Simulation summary

Within r2SCAN+D3(BJ), BiSb7O4S8 (I4mm) is found to have a median of the energy distribution of optical transitions of 1.788 eV and an excess enthalpy over a mechanical mixture of P4/nmm Bi$_{2}$OS$_{2}$ and P4/nmm Sb$_{2}$OS$_{2}$ of -11.99 meV per atom.

The neutral helium interstitial in GaLaCaSi (Amm2, #38) (28-atom cell, from the pure elements) was studied in HSE06 hybrid DFT (remark: doubtful: it includes the strain energy of another functional's geometry), where its E$_{f}$ equals 1.04 eV.

Within r2SCAN meta-GGA, SrN (C2/m) is found to have a lattice parameter along the a axis of 13.58 Å, a lattice constant b of 3.768 Å, a unit-cell edge length c of 6.730 Å, a calculated density of 3.933 g/cm³, a mean nearest-neighbor separation of 2.229 Å and a β angle of the conventional unit cell of 94.82 degrees. In the lab, it shows a = 13.46, b = 3.81, c = 6.723 Å (diffraction, on the paper's own axes).

Within HSE06 hybrid DFT, Nb$_{2}$TiMgO$_{8}$ (C2, #5) is found to have a calculated largest energy gap near the Fermi level of 4.126 eV and a calculated HOMO-LUMO gap of 4.126 eV.